Crystal & Symmetry & Case & Method & Result & expt. \\
\hline
chalcopyrite InAgSe2 & I-42d, No. 122 & temperature: 300 & DFT-r2SCAN & highest principal lattice thermal conductivity (LTC) at 300 K from an r2SCAN phonon BTE calculation 0.84 W m-1 K-1; average lattice thermal conductivity κ_L at 300 K without isotope scattering (Boltzmann transport equation, r2SCAN) 0.83 W m-1 K-1; τ_4ph⁻¹/τ_tot⁻¹ for heat-carrying modes (r2SCAN-BTE, T = 300 K) 40.4 %; phonon mean free path at 50% cumulative lattice thermal conductivity at 300 K (BTE, r2SCAN) 23.8 nm; κ_L along a at 300 K (BTE, r2SCAN) 0.82 W m-1 K-1; κ_lat,b (300 K, BTE, r2SCAN) 0.82 W m-1 K-1 & thermal conductivity 0.99 W/(m K) (polycrystal, 300 K) \\
Ca2TiWO6 & P21/c & - & derived from displacements and Berry phases for the dielectric response (r2SCAN+U+rVV10) & lowest polar phonon frequency 117 cm-1 & - \\